First-principles data

YPbCl5 (P212121, orthorhombic); r2SCAN+rVV10; formation energy per atom -2.16 eV/atom
Al2YLuO6 (P21/m, monoclinic); PBE; magnetic moment per atom 0.00 μB per atom
2H-PbI2 (P-3m1); HSE06 with spin-orbit coupling; offset of the lowest direct bandgap above the fundamental bandgap (HSE06 hybrid functional with spin–orbit interaction) 0.00 eV; HSE06 energy gap without minus with spin-orbit interaction 0.89 eV
Al2ZnS4 (I-4, tetragonal); DD-RSH-CAM with spin-orbit coupling; computed bandgap 5.01 eV; vs experiment: Al2ZnS4 (layered hexagonal): band gap = 4.36 eV
KNaCu2O4 (P21/m); HSE06; computed bandgap 2.70 eV
Fe2Cs10O3Se5 (P-3m1, trigonal); r2SCAN+rVV10; max. atomic moment 3.39 μ_B; net magnetization 0.00 T; min(E_non-FM) − E_FM -464 meV per magnetic atom
AsPO4 (Pnma, orthorhombic); r2SCAN+rVV10; density 3.79 g/cm^3; energy relative to the most stable decomposition products -88 meV/atom; cohesive energy (E_coh) 4.92 eV/atom
LuKO2 (R-3m, rhombohedral); r²SCAN; formation energy per atom -3.01 eV/atom
Li4Fe3AlO8 (R-3m); r2SCAN+U; V/N 8.9 A^3/atom
Hg2ZnTe2Cl2 (I212121); PBE; magnetic moment per atom 0.00 μB per atom
MnKO2 (P21/m, monoclinic); r2SCAN+rVV10; magnetic moment per atom 0.00 μB per atom
AlZr3 (Pm-3m, cubic); r²SCAN; magnetic moment per atom 0.00 μB per atom
ReCuO4 (P2/c, monoclinic); r²SCAN; computed direct band gap 0.39 eV
MoU2B6 (Pbam, orthorhombic), compare: elements; RPBE; GGA-RPBE atomic volume 10.93 A^3/atom; RPBE formation energy -0.580 eV/atom; maximum local magnetic moment (RPBE) 0.50 μ_B
GaBe3Ti2 (R-3m, rhombohedral), no spin; r²SCAN; density 4.44 g/cm^3; cohesive energy (E_coh) 4.23 eV/atom; DOS at the Fermi level 0.85 per eV per atom
half-Heusler BiPdLa; HSE06; computed direct band gap 0.90 eV; density 9.16 g/cm^3; energy relative to the most stable decomposition products -131 meV/atom
epsilon-Bi2O3; HSE06; computed bandgap 3.32 eV; vs experiment: Bi2O3 (phase not stated): band gap = 2.8 eV (n-type electrode)
Pb2Ni3Se2 shandite, compare: mixture; PBEsol; electronic band gap from the PBE functional revised for solids (PBEsol) 0.00 eV
MgCs2I2Cl4 (P4/mmm, tetragonal); r²SCAN; density 3.21 g/cm^3; energy relative to the most stable decomposition products 21 meV/atom; cohesive energy (E_coh) 2.95 eV/atom
BiPd2Gd (I4/mmm, tetragonal); r²SCAN; V/N 20.8 A^3/atom
FeBiO3 (P213, cubic); r2SCAN+U; max. atomic moment 3.94 μ_B; net magnetization 0.00 T; min(E_non-FM) − E_FM -134 meV per magnetic atom; vs experiment: FeBiO3 (R3c): saturation magnetisation = 0.01488 T (film, 298 K, weak ferromagnetism, maximum field 2387 kA/m); FeBiO3 (rhombohedrally distorted perovskite, R3c): ordered moment = 4.11 μB (single crystal, for Fe)
Mn2Ag3Sb3O12 (R3, rhombohedral); r2SCAN+U (remark: the magnetic order is undecided); max. atomic moment 4.32 μ_B; net magnetization 0.09 T; min(E_non-FM) − E_FM -4 meV per magnetic atom
Heusler AlNbCo2; LDA; max. atomic moment 0.84 μ_B; net magnetization 0.41 T; absolute spin polarisation at the Fermi level 3 %; min(E_non-FM) − E_FM 27 meV per magnetic atom; vs experiment: ordered moment = 0.67 μB (for Co), saturation moment per atom = 0.338 μB (L2_1)
RuGaO4 (I41md, tetragonal); HSE06; computed bandgap 1.48 eV